{"formula": "beta-SnF2", "sg": "P212121", "lab value": "a = 4.989, b = 5.139, c = 8.478 Å (diffraction, on the paper's own axes); SnF2 (monoclinic, C2/c): density = 4.85 g/cm³", "xc": "GGA-PBEsol", "lattice constant a [Å]": 4.801, "lattice constant b [Å]": 5.232, "lattice constant c [Å]": 8.190, "density [g/cm³]": 5.060, "mean distance to the nearest neighbour [Å]": 2.126, "shortest distance between two atoms [Å]": 2.121}
{"formula": "titanium tantalum silicide (TiTaSi₄)", "sg": "#22", "xc": "GGA-PBE", "lattice constant a [Å]": 4.819, "lattice constant b [Å]": 8.340, "lattice constant c [Å]": 8.618}